First-principles data

Calculations on Cu2SeTe [P-6m2, No. 187] (uniaxial [0001] strain of -0.8%) with LDA yield a DOS within ~0.2 eV of EF of 0.539 states/eV per atom and a mean Fermi speed of 6.865 10⁵ m/s.

Calculations on hafnium niobium molybdenum nitride (HfNb2MoN4) [Cm, No. 8] (uniaxial [001] strain of +0.75%) with PET-MAD-S 1.6 (machine-learned potential) yield a volume of 10.7 Å^3/atom.

Calculations on pyrophanite (MnTiO3) with PBEsol (remark: not the ground state) yield a volume of 10.5 Å^3/atom. In experiments on it, the volume is 10.89 Å³/atom (diffraction).

Calculations on the Ba-Zr-Au-Al compound BaZrAu4Al4 [P4mm, No. 99] with MACE-MPA-0 (machine-learned potential) yield a lowest q = 0 optical phonon frequency ν_opt (minus sign if imaginary) of 36.52 cm^-1.

Calculations on ruthenium germanide (RuGe2) [Cmce, No. 64] with r2SCAN yield a mass per unit volume of 8.437 g/cm^3, a mean nearest-neighbor separation of 2.528 angstrom, a cell length a of 11.82 angstrom, a cell length b of 5.724 angstrom, a cell length c of 5.732 angstrom and a mean Ru-site bond distance (CN = 9) of 2.591 angstrom.

With SevenNet-l3i5 (machine-learned potential), we obtain for CoPt2Ni [Pmmm] (-4.5% biaxial strain in the (001) plane) a strain energy per atom of 68.91 meV/atom and an average in-plane stress (σxx + σyy)/2 (tensile > 0) of -17.83 GPa.

With MACE-MPA-0 (machine-learned potential), we obtain for Au5Cu3Sn8 [C2/m] a formation energy of -0.13 eV/atom.

With optB88-vdW, we obtain for tungsten molybdenum telluride (WMoTe4) [P-6m2, No. 187] an incompressibility of 37 GPa.

With PBEsol, we obtain for In4GaP3As2 [R3m, No. 160] (biaxially strained by -2.4% in the (0001) plane) an ε⊥ (normal to the (0001) plane) of 1.474 %.

With PBE+D3(BJ), we obtain for W3MoS2Se6 [Pm, No. 6] a theoretical bandgap energy of 0.80 eV.

Calculations on barium zirconium lead oxide (Ba2ZrPbO6) [P4/mmm, No. 123] with PBE (remark: doubtful) yield a direction-averaged hole mass mh (harmonic mean) of 1.571 m0.

Calculations on gold indium selenide (AuInSe2) [P-4m2, No. 115] with r2SCAN yield a volume of 27.6 Å^3/atom.